First-principles data

According to HISS, the (001) facet of Mg₅Rh₄Ga₂ intermetallic (P-1, #2) (14.9 Å thick film) has an electronic density of states near the Fermi level (within about 0.2 eV) of 0.280 states/eV per atom.

According to vdW-DF, LiSr₂Fe₂N₃ (lithium strontium iron nitride) (C2/c, #15) has an electronic density of states near the Fermi level (within about 0.4 eV) of 0.371 states/eV per atom and a largest atomic spin magnetic moment of 1.875 μ_B.

At the r2SCAN-L level, a neutral O-site vacancy (V(O)) in strontium titanium oxide (SrTiO₃) (R-3c, #167) (supercell size: 40 atoms) (remark: doubtful: the moment doesn't fit the electron count, so bands are partly filled on this k-mesh) shows a calculated widest gap in the density of states around EF of 1.554 eV and a calculated ε(lowest unoccupied) − ε(highest occupied) of 0.000 eV. In the lab, undoped SrTiO3 (Pm-3m) shows a band gap of 3.2 eV (powder, photoelectrochemical photocurrent spectrum).

According to r²SCAN, Sn replacing In (Sn(In)) (9-fold site) in La₃NiIn₅ intermetallic (P31m, #157) (1-in-15 replacement) has an electronic density of states near the Fermi level (within about 0.4 eV) of 0.504 states/eV per atom.

At the TM level, CrIr intermetallic (P-6m2, #187) shows a volume per atom of 12.8 Å3/atom.

At the r2SCAN+D3(BJ) level, Li4BaBi2 (R-3m) shows an electron effective mass m* of 0.38 mₑ.

According to r²SCAN, La₈As₂PNS₃ (C2/m, #12) has an electronic density of states near the Fermi level (within about 0.4 eV) of 0.606 states/eV per atom and a La₈P₃NS₃–La₈As₃NS₃ mixing energy (R-3m endmembers as reference) of 1.421 meV per atom.

According to MVS, a neutral Ga-site vacancy (V(Ga)) (5-fold site) in BaIrPtGa₂ intermetallic (P4/nmm, #129) (supercell size: 30 atoms) has an electronic density of states near the Fermi level (within about 0.4 eV) of 0.466 states/eV per atom.

According to HSE, a neutral Be-site vacancy (V(Be)) (4-fold site) in NaBe₄As₃ (sodium beryllium arsenide) (R-3m, #166) (32-atom supercell, elemental reference states) (remark: doubtful: it includes the strain energy of another functional's geometry) has an E_form of 0.89 eV.

According to r2SCAN+SOC, Sn replacing Ge (Sn(Ge)) in Ca₃PdGa₃Ge₂ (calcium palladium gallium germanide) (P31m, #157) (1-in-6 replacement) (remark: doubtful: it includes the strain energy of another functional's geometry) has a substitution energy of 0.37 eV.

According to GGA-PBEsol, Ni3SiGe3 (Cm) has an electronic density of states near the Fermi level (within about 0.4 eV) of 0.354 states/eV per atom and a Ni₃Si₄–Ni₃Ge₄ mixing energy (R-3m endmembers as reference) of -0.968 meV per atom.

At the HSE level, a neutral O-site vacancy (v(O)) (site 3 of 5) in MgV₄O₁₀ (magnesium vanadium oxide) (P-1, #2) (supercell size: 30 atoms) shows a calculated widest gap in the density of states around EF of 2.173 eV, a calculated ε(lowest unoccupied) − ε(highest occupied) of 2.173 eV, a total spin magnetic moment of the cell of 6 μ_B and a largest atomic spin magnetic moment of 1.559 μ_B.